First-principles data

Q: What does r²SCAN give for BaZrO3 [Pm-3m] (cubic perovskite structure) (remark: on a k-mesh that may miss the band edges)?
A: The calculated band gap is 3.72 eV.
Experimentally, BaZrO3 (perovskite, Pm-3m) has a band gap of 5.0 eV (powder, optical spectroscopy).